Calculations on B4LaRu4 (P42/n, no. 86) with DFT (PBE) yield a volume of 12.8 Å³/atom. Measurements on it find a volume of 12.68 Å³/atom (diffraction).
Calculations on GaAlSeS2 (R-3m) with optB86b-vdW yield an enthalpy of formation of -0.85 eV/atom.
Calculations on CuI–CuBr mixed crystal with 33% CuBr and Li impurities at a density of 10^16.5 cm⁻³ (growth conditions: 350 °C, anion share 1) with HSE (33% exact exchange) defect energies in mass action yield a log₁₀ of the valence-band hole concentration in cm⁻³ of 20.57 and a base-10 logarithm of the compensating charge per cubic centimeter of 13.67.
Calculations on the H-Si(O)(O)-Si-CCH dimer (applied strain: −0.5%) with DFT (PBE) yield a strain and steric energy of 0.95 eV per dimer and an ionisation potential of 4.13 eV.
Calculations on AlO6ScTe (P312, no. 149) with r2SCAN meta-GGA yield a net magnetic moment μ of 0.00 μB/atom.
Calculations on Li4ZnS3 (Imm2) with r2SCAN meta-GGA yield a volume of 17.0 Å³/atom.
Calculations on Bi2CuKS4 (Cmc21, no. 36) with DFT (PBEsol) yield an enthalpy of formation of -0.58 eV/atom.
With r²SCAN+rVV10, we obtain for LaMg3P3 (Pnma, no. 62) an enthalpy of formation of -1.06 eV/atom.
Calculations on GaSb doped with beryllium (10^17.3 cm⁻³) and boron (10^19.2 cm⁻³) and annealed at 700 °C following growth at 700 °C in 10^−1 bar of hydrogen with anion share 0.5 with VASP (PBEsol with hybrid band edges) yield a log₁₀ of the valence-band hole concentration in cm⁻³ of 18.98, an acceptor level above the valence band maximum of 0.0101 eV, a base-10 logarithm of the compensating charge per cubic centimeter of 15.81 and a thermodynamic supersaturation of 0.956 eV.
With vdW-DF-cx, we obtain for AlILa (P-3m1, no. 164) (species: O2) a negative of the reaction energy for O2 uptake of 12.12 eV per molecule and a gravimetric O2 uptake in the first step of 1.4 %.
Calculations on Sc2AlF9 (P-3m1) with r2SCAN meta-GGA yield a shear modulus of 52 GPa and an E of 134 GPa.
Calculations on 2H-AlGa3N4 (thickness 10 µm, doping 7e15 cm⁻³) with DFT (PBEsol) yield a formation energy relative to the binaries of 4.1 meV/atom.
With r²SCAN+rVV10, we obtain for CsI3Sn (Cmcm, no. 63) a volume of 43.6 Å³/atom. Measurements on CsI3Sn (Pnma) find a volume of 43.59 Å³/atom (300 K, diffraction).
Calculations on Si: the Si(001) surface with 1 O, 1 Si and 1 H added, structure fd04fc with our DFT code (PBEsol) yield an E − E_initial of -0.10 eV.
With r²SCAN+rVV10, we obtain for the (100) surface of Sr2InN (Pm) a surface energy of 0.68 J/m2.
With PBEsol Born-Oppenheimer dynamics, we obtain for an atom of indium dislodged from its site in an InAs lattice held at −2.3% strain a displacement threshold energy of 8.18 eV.